DFT results

## W2TaN3 (tungsten tantalum nitride) (P-6m2)
WC results
volume: 10.4 Å³/atom

## Co (Fm-3m)
WC results
volume: 10.5 Å³/atom
lab value: volume 11.17 Å³/atom (diffraction)

## SnGeO3 (C2/m), -1.5% biaxial strain in the (001) plane
r2SCAN+D3(BJ) results
volume: 13.5 Å³/atom

## ordered ScTa0.5Nb0.5O4 (P2), -2.25% strain applied along the [001] axis
r2SCAN meta-GGA results
volume: 11.6 Å³/atom

## B2 AgCd
PW91 results
volume: 19.2 Å³/atom
lab value: volume 18.46 Å³/atom (diffraction)

## Sc2GaN3 (scandium gallium nitride) (P-3m1)
DFT-LDA results
volume: 10.3 Å³/atom

## ordered GeS0.25Se0.75 (Pm)
rev-vdW-DF2 results
volume: 22.9 Å³/atom

## ordered HfNiGe0.5Si1.5 (Pm)
GGA-PBEsol results
volume: 14.9 Å³/atom

## Ba4Ni6WO16 (barium nickel tungsten oxide) (I-4m2)
PBE+U results
volume: 18.2 Å³/atom

## Mo4S5Se3 (P3m1), -1% biaxial strain in the (0001) plane
r2SCAN+D3(BJ) results
volume: 18.5 Å³/atom

## NdRh3Ni3As4 (neodymium rhodium nickel arsenide) (P-6m2)
GGA-PBE results
volume: 15.1 Å³/atom

## CO2 (P42/mnm)
GGA-PBEsol results
volume: 9.0 Å³/atom
lab value: CO2 (Pa-3): volume 14.82 Å³/atom (150 K, diffraction)

## intermetallic Rh2CdSn (Fm-3m)
PET-OMat-S (machine-learned potential) results
volume: 16.9 Å³/atom

## Y2AlVO7 (yttrium aluminum vanadium oxide) (Cm)
GGA-PBE results
volume: 14.4 Å³/atom

## NaInO2 (sodium indium oxide) (R-3m)
PET-OMat-S (machine-learned potential) results
volume: 12.9 Å³/atom

## Mg2Zn3O5 (R-3m), at 9 GPa
DFT-LDA results
volume: 8.8 Å³/atom